- MoS2, 2D form: GFN1-xTB (tight binding) average in-plane Young's modulus Y2D 78.84 N/m
- ScAsO4 (space group I-4): revPBE+D3(BJ)-ATM (remark: without LO-TO splitting) highest-frequency Γ mode without LO–TO splitting 883 cm⁻¹
- Ge3TiO8 (space group C2/m): DFT (PBEsol) mean distance between the titanium site and the 6 closest atoms 1.946 angstrom
- L12 LaPd3: DFT (PBE) atomic volume 18.9 A^3/atom [experimental value: volume 18.89 Å³/atom (diffraction)]
- GeO (space group Pmn2_1): rev-vdW-DF2 effective mass of electrons 0.44 m_e
- NaOsCa2O6 (space group Fm-3m): DFT (PBE) atomic volume 13.0 A^3/atom
- ordered Sn0.3Si0.7 (space group I-4m2): SCAN DOS near EF (about ±0.2 eV) 0.118 states/eV per atom
- CsAgO (space group I4/mmm), I-4m2 starting geometry: mBJ calculated minimum direct energy gap 2.592 eV
- rocksalt AgF (space group Fm-3m): PET-MAD-S 1.6 (machine-learned potential) atomic volume 14.9 A^3/atom [experimental value: volume 14.89 Å³/atom (diffraction)]
- ordered Sc0.5Ga0.5N (space group P4/mmm), -0.8% uniaxial deformation along [110]: optB88-vdW energy relative to the unstrained structure 0.670 meV atom⁻¹, uniaxial stress (+ tensile, − compressive) -2.357 GPa
- Pb2SnTiO6 (space group P4mm): PBEsol+U effective mass of electrons 0.44 m_e
- Au3CuSn4 (space group P-3m1), +1.6% uniaxial strain along [1-100]: DFT (PBEsol) average transverse strain -0.630 %
- Sn3Ge3N8 (space group C2), +1% uniaxial strain along [100], other dimensions held: RPBE (remark: doubtful) harmonic average of the effective mass of holes over crystal directions 1.577 m_e
- HfWS2Se2 (space group P3m1): LDA+SOC DOS near EF (about ±0.2 eV) 0.177 states/eV per atom
- ordered CoGe0.5Si0.5 (space group P2_1), +1.5% uniaxial deformation along [100]: DFT (PBE) energy relative to the unstrained structure 1.617 meV atom⁻¹, uniaxial stress (+ tensile, − compressive) 3.006 GPa
- ordered InP0.5As0.25Sb0.25 (space group P-4m2), biaxial ε∥ = +0.75%, (001) plane: MACE-MPA-0 (machine-learned potential) lowest zone-centre optic mode frequency (negative when imaginary) 47.15 cm⁻¹
- Ba2TiSnO6 (space group Pmm2), -1% biaxial strain in the (001) plane: DFT (PBE) energy relative to the unstrained structure 2.697 meV atom⁻¹, direction-averaged in-plane stress σip (positive for tension) -2.927 GPa
- TaAs2 (space group C2/m), biaxial ε∥ = +0.8%, (010) plane: DFT (PBEsol) lowest zone-centre optic mode frequency (negative when imaginary) 120.9 cm⁻¹
- Ti5Sn3 (space group P6_3/mcm), +2.4% (0001) biaxial strain, out-of-plane dimension fixed: DFT (PBE) average nearest-neighbor distance 2.798 angstrom, shortest center-to-vertex distance in the Sn coordination polyhedron 2.824 angstrom, longest Sn bond length in the first coordination shell 3.274 angstrom
- CoWP (space group Pnma), biaxial ε∥ = -0.5%, (001) plane: SevenNet-l3i5 (machine-learned potential) atomic volume 12.2 A^3/atom
- ordered Ge0.5Si0.5O2 (space group Imm2), at 7.5 GPa: HSE06@PBE calculated band-gap energy 6.19 eV
- CuAlS2 (space group I-42d), in the CuAlSe2 lattice: DFT (PBEsol) average nearest-neighbor distance 2.386 angstrom, mean distance between the sulfur site and the 4 closest atoms 2.402 angstrom
- Ti3CN2 (space group P-3m1), biaxial ε∥ = +1.5%, (11-20) plane: DFT-LDA (remark: doubtful: the k-mesh, or the interpolation on it, may be too coarse) DOS near EF (about ±0.2 eV) 0.397 states/eV per atom
- NaCuTa2O6 (space group R3), at 2 GPa: mBJ (remark: doubtful) harmonic average of the effective mass of holes over crystal directions 4.610 m_e